[r2SCAN+D3(BJ)] NbWSe₄ (niobium tungsten selenide) (P6̄m2, #187), neutral Se vacancy (VSe) (next to 3 Nb), 24-atom host supercell, chemical potentials taken from the elemental phases: E_f = 2.49 eV
[DFT-HSE06] wurtzite mercuric telluride: theoretical bandgap = 0.00 eV [observed: HgTe (zincblende, F-43m): band gap 0.0 eV (298 K, zero-gap, direct)]
[DFT-PBE] pucherite (bismuth orthovanadate), neutral O vacancy (Vac_O) (2-fold site), 48-atom host supercell, chemical potentials taken from the elemental phases: E_f = 4.21 eV
[HSE06@PBE] Cd3 S1 Se2 (Imm2, #44): theoretical bandgap = 1.53 eV
[HSE03] (110) β-YDS surface, slab thickness = 16.1 Å: ionization potential (IP) = 7.28 eV
[DFT-PBE] PdNi (R-3m), In substituting for Pd, 25% In: near-Fermi-level density of states (DOS, window half-width ≈ 0.4 eV) = 1.258 states/eV per atom, DOS spin polarization near EF = -47.11 %, maximum site-projected spin moment = 0.626 μB
[PBE+D3(BJ)] Mo3 S5 Se3 W1 (Cm, #8), Sb dopant on a Mo site (SbMo) (site 1 of 3), substitution level 1/6: net spin magnetisation per cell = 1 μB, maximum site-projected spin moment = 0.178 μB
[Stillinger-Weber (force field)] Cd4 Hg1 S1 Se5 Zn1 (P1, #1): V/N = 26.4 Å3/atom
[SevenNet-0 (machine-learned potential)] (010) Be3 S4 Se2 Zn3 surface (Cm, #8), slab thickness = 11.2 Å: specific surface energy = 0.38 J m⁻²
[optB88-vdW] PbSnTe₃ (lead tin telluride) (R3m, #160), (112̄0) slab, slab thickness = 4.3 Å (remark: doubtful: it includes the strain energy of another functional's geometry): specific surface energy = 0.35 J m⁻²
[DFT (LDA)] C5 Pb1 Si4 (R3m, #160), B dopant on a C site (BC) (site 3 of 5), substitution level 1/15 (remark: doubtful): net spin magnetisation per cell = 0.117 μB, maximum site-projected spin moment = 0.029 μB
[DFT-PBEsol] rock-salt titanium monocarbide: V/N = 9.9 Å3/atom [observed: volume 10.13 Å³/atom (diffraction)]